Calculated properties

formula, symmetry, system, theory, remark, result, lab value
InPd, P6₃/mmc, -, DFT-PBEsol, -, density of states N(E) averaged over approximately E_F ± 0.2 eV 0.347 states/eV per atom; ⟨v_F⟩ 9.405 10⁵ m/s, -
TiCoPtCu, F-43m, -, EAM (force field), without LO-TO splitting, highest optical phonon frequency at Γ 268 cm^-1, -
CaZnOS, P6₃mc, -0.75% strain applied along the [112̄0] axis, DFT-r2SCAN, without LO-TO splitting, highest optical phonon frequency at Γ 622 cm^-1, -
alpha-PbO2-type TiO₂, -, -, SevenNet-0 (machine-learned potential), -, volume per atom 11 Å^3/atom, TiO2 (P42/mnm): volume = 10.41 Å³/atom (diffraction)